1. Ti₄Si₃Ge in Fmmm: DFT-r2SCAN mean atomic volume 14.8 Å³ per atom
2. InGaSeTe in R3m: PET-OMat-S+D3(BJ) (machine-learned potential) mean atomic volume 29.4 Å³ per atom
3. NaCuF₂ in P4/mmm: DFT-PBE unit-cell edge length a 3.305 Å, length of lattice vector c 4.554 Å, ρ_calc 4.156 g cm⁻³, mean nearest-neighbour (NN) spacing 2.277 Å
4. SiO₂ in P3₁21, (0001) in-plane biaxial strain of +3.6%, no out-of-plane cell relaxation: HSE06+D4 calculated smallest direct gap 7.930 eV [observed: unstrained SiO2 (P42/mnm): optical gap 8.75 eV (single crystal, 290 K, optical absorption threshold)]
5. PbGeH₈ in Amm2: DFT-PBEsol density of states within about 0.2 eV of the Fermi energy 0.151 states/eV per atom
6. BaCdN₂C₂S₂Cl₂ in Pm: HSE06@PBE calculated smallest direct gap 3.604 eV
7. Cs₂AuInCl₆ in Pmn2₁, at 4 GPa: HSE06@PBE calculated energy band gap 2.18 eV
8. B2 LuIr in Pm-3m: MS2 mean atomic volume 18.1 Å³ per atom [observed: volume 18.46 Å³/atom (diffraction)]
9. PbGeSiN₄ in Pm: PBE0@PBE calculated energy band gap 2.27 eV
10. CuScO2 in P63/mmc, on the lattice of CuGaO2: DFT-PBE lowest optical phonon frequency at Γ (imaginary shown as negative) 26.74 cm^-1, mean clamped-ion dielectric constant 6.393, static refractive index n(0) averaged over directions 2.528, optical birefringence (extraordinary minus ordinary) -0.164
11. As₂Sr₂CaCu₂O₈ in I4/mmm: PBE+D3(BJ) (remark: without LO-TO splitting) highest-frequency Γ mode without LO–TO splitting 725 cm^-1
12. TlGeI3 in R3m: DFT-r2SCAN electron effective mass 0.33 m_e
13. Si₃CGe₂ in P3m1, -1.5% equibiaxial strain in (0001): DFT-r2SCAN density of states within about 0.2 eV of the Fermi energy 0.125 states/eV per atom
14. LiMgH₂ in P4/mmm, at 10 GPa: DFT-PBEsol mean atomic volume 9.5 Å³ per atom
15. Fe₄SnSi₃ in R3: MACE-MPA-0 (machine-learned potential) lowest optical phonon frequency at Γ (imaginary shown as negative) 127.4 cm^-1
16. W₃SnS₅Se₃ in P3m1, -1.5% [112̄0] uniaxial strain: PBE+D3(BJ) mean transverse normal strain 0.342 %